r2SCAN meta-GGA gives orthorhombic scandium(III) sulfide [No. 70] a V/N of 21.4 Å^3/atom.

r2SCAN meta-GGA gives Y3RuZn2 [P4/mmm] a ρph(300 K) in the ab plane of 32.22 μΩ cm, a ρph(300 K) along c of 33.48 μΩ cm, an EPC constant λ of 0.622 and an electron mean free path (EMFP) at 300 K of 4.258 nm.

r2SCAN meta-GGA predicts that trigonal Cd2SnTe6Zn3 [No. 156] has a formation energy of -0.43 eV per atom.

PET-OMat-S (machine-learned potential) predicts that orthorhombic Pd2Ta [No. 71] (+3.6% biaxial strain in the (001) plane) has an E(ε) − E(0) of 39.47 meV atom⁻¹ and an average in-plane stress (σxx + σyy)/2 (tensile > 0) of 10.52 GPa.

PET-OMat-S (machine-learned potential) gives Cu2CdPbS2Se2 [Fmm2] a GH of 18.69 GPa, an aggregate Young's modulus Y (VRH) of 50.28 GPa, a νH of 0.345, a longitudinal sound speed in the polycrystalline material of 3.717 km s⁻¹, a polycrystalline transverse sound velocity of 1.809 km s⁻¹ and a Debye temperature from elastic constants of 208.9 K.

HSE12 predicts that rhombohedral HgIn4SSb4 [No. 160] (+2% uniaxial strain along [1-100], other dimensions held) has a calculated bandgap energy of 0.37 eV.

HSE06 hybrid DFT predicts that cubic AgCu [No. 221] (on the lattice of PdCu) has a N(E) within ~0.2 eV of EF of 0.256 states/eV per atom and a ⟨vF⟩ of 12.08 10⁵ m/s.

DFT (PBEsol) gives orthorhombic PtRb2Se2 [No. 71] (remark: without LO-TO splitting) a top zone-centre optical mode of 218 cm^-1.

Experimentally, Zn3V2O8 (Cmce) has a band gap of 2.96 eV (powder, UV-vis absorption edge with integrating sphere). HSE06 hybrid DFT gives triclinic zinc orthovanadate [No. 2] a calculated Eg (direct) of 4.474 eV.

DFT (PBEsol) predicts that monoclinic As6Ga4In3P [No. 8] (remark: doubtful: the gap is so narrow that the bands may be crossed or inverted) has a calculated bandgap energy of 0.06 eV.

r2SCAN meta-GGA gives orthorhombic bismuth oxysulfide [No. 58] (+0.5% uniaxial strain along [001]) a V/N of 18.1 Å^3/atom.

HSE06 hybrid DFT predicts that tetragonal CuPt3 [No. 123] has a V/N of 14.4 Å^3/atom.